Computed values

With r2SCANh, we obtain for AlTi2C MAX phase in P63/mmc, hexagonal a cell volume per atom of 13.8 Å³ per atom.

Calculations on the iridium germanide IrGe in Pnma, orthorhombic with PBE yield a cell volume per atom of 16.0 Å³ per atom. Experiment gives it a volume of 15.37 Å³/atom (diffraction).

With PBE, we obtain for the barium samarium indium selenide Ba2SmInSe5 in Cmc21, orthorhombic a cell volume per atom of 31.2 Å³ per atom. In the lab, it shows a volume of 29.67 Å³/atom (153 K, diffraction).

With LDA, we obtain for infinite-layer NiLaO2 a cell volume per atom of 12.3 Å³ per atom.

With r2SCAN0, we obtain for rock-salt yttrium nitride in Fm-3m, cubic a cell volume per atom of 14.6 Å³ per atom. Experimentally, it has a volume of 14.65 Å³/atom (diffraction).

With revPBE, we obtain for rock-salt potassium chloride in Fm-3m, cubic a cell volume per atom of 35.2 Å³ per atom. In experiments on it, the volume is 31.15 Å³/atom (diffraction).

Calculations on GaDy4SbS9 in Aea2, orthorhombic with LDA yield a cell volume per atom of 20.4 Å³ per atom. When it is measured, the volume is 21.73 Å³/atom (293 K, diffraction).

Calculations on olivine-type Mg2GeSe4 with MS2 yield a cell volume per atom of 23.8 Å³ per atom.

With r2SCAN+rVV10, we obtain for antiferroelectric potassium cyanide a cell volume per atom of 21.9 Å³ per atom.

With vdW-DF2, we obtain for half-Heusler SnPdHf in F-43m, cubic a cell volume per atom of 23.1 Å³ per atom. Experimentally, it has a volume of 20.83 Å³/atom (diffraction).

With r2SCAN+D3, we obtain for B2 nickel monoaluminide in Pm-3m, cubic a cell volume per atom of 11.6 Å³ per atom. In the lab, NiAl (Pm-3m) shows a volume of 11.96 Å³/atom (diffraction).

With rVV10, we obtain for thulium(III) sulfide (Tm2S3) in Ia-3, cubic a cell volume per atom of 24.9 Å³ per atom. Experiment gives it a volume of 24.35 Å³/atom (diffraction).

Calculations on lacunar spinel Nb4GaS8 with PBE0 yield a cell volume per atom of 19.1 Å³ per atom. Experiment gives Nb4GaS8 (F-43m) a volume of 19.14 Å³/atom (293 K, diffraction).

Calculations on cesium carbonate (Cs2CO3) in P21/c, monoclinic with vdW-DF2 yield a cell volume per atom of 22.3 Å³ per atom. Experiment gives Cs2CO3 (P21/c) a volume of 21.21 Å³/atom (diffraction).

With revTPSS, we obtain for Heusler AlHfNi2 a cell volume per atom of 13.6 Å³ per atom.

With revTPSS, we obtain for perovskite potassium magnesium fluoride in Pm-3m, cubic a cell volume per atom of 12.9 Å³ per atom. In the lab, it shows a volume of 12.67 Å³/atom (diffraction).